Simulation summary

Cd5 Zn1 (P-6m2); HSE06; calculated band gap: 0.00 eV
MoAlB4 (P6/mmm), -1.6% uniaxial strain along [1-100]; r²SCAN (remark: without LO-TO splitting); highest zone-center phonon: 944 cm⁻¹
Hf1 O3 Pb1 (R3c); HSE12; calculated band gap: 4.40 eV; vs expt.: Hf1 O3 Pb1 (perovskite, Pbam): band gap = 3.4 eV (optical measurement)
Ge1 Pb1 Pt2 Ti2 (R3m); LDA (remark: without LO-TO splitting); highest zone-center phonon: 291 cm⁻¹
Ge1 Si3 (P-4m2), +1.6% uniaxial strain along [100]; PET-MAD-S 1.6 (machine-learned potential); volume: 20.9 Å³ per atom
Cl6 Rb2 Zr1 (R-3), +1.2% biaxial strain in the (11-20) plane; r²SCAN+D3(BJ)-ATM; energy relative to the unstrained cell: 0.817 meV/atom; mean in-plane stress, positive in tension: 0.369 GPa
Ge1 H6 K2 (Fm-3m); AFQMC; cohesive energy: 2.252 eV/atom
Na3 S4 Ta1 (I-42m); vdW-DF-cx; formation energy: -1.30 eV per atom
MnFe2Pd3 (P4/mmm), on the lattice of MnFe2Co3; MS1; magnetic moment: 1.81 μB per atom
Al1 Ga1 In2 P2 Sb2 (P1); PBEsol (remark: doubtful); static dielectric constant: 16.0
Cd2 Ge1 Si1 Sr2 (P4mm); HSE06; formation energy: -0.41 eV per atom
Al1 As1 Bi1 In1 (Pmm2); r²SCAN+SOC; volume: 30.1 Å³ per atom
NbTi2RuN4 (P3m1), on the lattice of NbMo2RuN4; HSE12s; calculated band gap: 0.00 eV
Sc3VO4Br4 (Fmm2); r²SCAN+D3(BJ)-ATM (remark: doubtful); electron effective mass: 4.36 electron masses
KAgZrF6 (P312); SCAN+rVV10; volume: 17.5 Å³ per atom
tetragonal PbTiO3 (P4mm), +4.5% shear strain between [110] and [001]; r²SCAN; energy relative to the unstrained cell: 4.384 meV/atom; shear stress: 2.389 GPa
Co2 Sn1 Y1 (Fm-3m); r²SCAN; volume: 16.6 Å³ per atom
Cs1 H4 P2 Rb1 (Pm); PBEsol; lowest optical phonon at the zone centre (negative if imaginary): 30.62 cm⁻¹; mean electronic relative permittivity: 3.337; long-wavelength refractive index (mean over directions): 1.827
KLaS2 (R-3m), +1.5% uniaxial strain along [1-100]; SOGGA; calculated band gap: 2.50 eV; vs expt.: KLaS2 (R-3m): band gap = 3.82 eV (doped, band edge in photoluminescence excitation)
Na1 S1 Se1 Tl1 (I212121); r²SCAN (remark: doubtful: two programs disagree under PBEsol); lattice constant c: 10.87 Å
Au2 Ga1 In1 Se4 (I-42m); HSE06; formation energy: -0.39 eV per atom
Al1 Fe1 Mn1 Mo1 (P4mm); WC; density of states within about 0.2 eV of the Fermi level: 0.452 states/eV per atom; mean Fermi velocity: 2.468 10⁵ m/s
Fe2 Ge1 Si1 Y1 (I4mm), +1.5% biaxial strain in the (001) plane, other dimensions held; PBEsol; magnetic moment: 0.00 μB per atom
O3 S3 W2 (C2/m); PBEsol; density of states within about 0.4 eV of the Fermi level: 0.162 states/eV per atom; shear modulus (Hill average): 30.75 GPa; Young's modulus (Hill average): 75.43 GPa; highest zone-centre vibration of the computed cell: 842.6 cm⁻¹; Poisson's ratio (Hill average): 0.226; longitudinal speed of sound in a polycrystal: 4.100 km/s
Cd2 O4 Si1 (C2/m); SevenNet-l3i5+D3(BJ) (machine-learned potential); volume: 10.9 Å³ per atom
K2CaTa2O7 (I4/mmm); r²SCAN+D3(BJ); electron effective mass: 0.46 electron masses
Hf1 Zr2 (P6/mmm); r²SCAN+D3(BJ)-ATM; density of states within about 0.2 eV of the Fermi level: 0.703 states/eV per atom; mean Fermi velocity: 3.833 10⁵ m/s
CaPt4Ag (F-43m); r²SCAN; formation energy: -0.60 eV per atom
BaSr5SPo3Te2 (Cm); r²SCAN; hole mass (harmonic mean over directions): 0.388 m_e
N2 Ru2 Ti1 V1 (Imm2); r²SCAN; density: 8.113 g/cm³; mean distance to the nearest neighbour: 1.999 Å; lattice constant a: 4.000 Å; lattice constant b: 4.108 Å; lattice constant c: 8.197 Å; mean distance from the Ru site to its 3 nearest neighbours: 2.081 Å
Mn1 Pd5 (Cmmm); PBEsol; density of states within about 0.2 eV of the Fermi level: 1.158 states/eV per atom; spin polarisation near the Fermi level: 13.12 %; shear modulus (Hill average): 66.60 GPa; Young's modulus (Hill average): 178.7 GPa; largest spin moment on one atom: 3.906 μB; Poisson's ratio (Hill average): 0.341
Ca1 O6 Pb2 W1 (C2/m); HSE06; volume: 14.2 Å³ per atom